Simulation summary

CrTiCN [P4/mmm, #123], under uniaxial strain of -2% in the [100] direction | LDA (remark: not the ground state) | volume 8.7 Å³/atom
In3Cu5O4 [C2/m, #12] | vdW-DF-cx | volume 15.7 Å³/atom
HgSO4 (mercuric sulfate) [F-43m, #216] | r²SCAN+rVV10 | volume 24.8 Å³/atom [experiment: HgSO4 (Pmn21): volume 12.59 Å³/atom (diffraction)]
ordered In0.25Ga0.5Al0.25Sb [Cm, #8] | PBEsol | volume 30.2 Å³/atom
InGaNAs [P3m1] | LDA | volume 18.3 Å³/atom
As2OTe2 [P4/nmm, #129], under 4 GPa pressure | PBE+D3(BJ) | volume 20.7 Å³/atom
Ba2ScNbO6 [P4/mmm, #123] | MACE-MPA-0 (machine-learned potential) | volume 14.6 Å³/atom
ordered Si0.5Sn0.5 [C2/c, #15], biaxially strained by +0.5% in the (001) plane | PBE | volume 27.6 Å³/atom
YScGa2N4 [Cm] | PET-OMAD-S (machine-learned potential) | volume 11.4 Å³/atom
HfZrS2Se2 [Cm] | PET-MAD-S 1.6+D3(BJ) (machine-learned potential) | volume 23.9 Å³/atom
fcc titanium, biaxially strained by -3% in the (110) plane | PET-OMat-S (machine-learned potential) | volume 16.7 Å³/atom [experiment: unstrained Ti (P63/mmc): volume 17.64 Å³/atom (diffraction)]
ordered Sr0.5Ca0.5RuO3 [I-42m, #121], biaxially strained by +3% in the (100) plane | MACE-MPA-0 (machine-learned potential) | volume 12.5 Å³/atom
Ni6BSi2 [P-62m, #189], under uniaxial strain of +1.6% in the [0001] direction | PET-MAD-S 1.6 (machine-learned potential) | volume 10.1 Å³/atom [experiment: unstrained Ni6BSi2 (P-62m): volume 10.38 Å³/atom (diffraction)]
ordered W0.5Mo0.5Co3 [P-6m2, #187], under 15 GPa pressure | PET-OMat-S (machine-learned potential) | volume 10.9 Å³/atom
KCdSb [P4/nmm, #129] | WC | volume 31.1 Å³/atom
h-BN [P63/mmc], +1% uniaxial strain along [11-20] | LDA | volume 8.6 Å³/atom [experiment: unstrained BN (P63/mmc): volume 9.04 Å³/atom (diffraction)]
ordered ScGa0.5Al0.5O3 [R3, #146] | PBE | volume 10.6 Å³/atom
ordered SrHf0.5Ti0.5O3 [I4/m, #87], biaxially strained by +3% in the (110) plane | PBEsol+U | volume 13.3 Å³/atom
TbIrSi2 [Immm, #71] | PET-OMat-S (machine-learned potential) | volume 18.0 Å³/atom
Ga3AlN4 [P3m1] | r²SCAN+rVV10 | volume 11.1 Å³/atom
B20 ruthenium monosilicide, biaxially strained by +1.5% in the (110) plane | RPBE | volume 13.7 Å³/atom
Fe3Co2Mn [P-3m1], +1% biaxial strain in the (10-10) plane | PET-OMat-S (machine-learned potential) | volume 11.3 Å³/atom
PbCdSSe [P3m1, #156] | LDA | volume 30.8 Å³/atom
BiSbAs2O10 [P-1, #2], biaxially strained by +2% in the (100) plane | PBE | volume 15.3 Å³/atom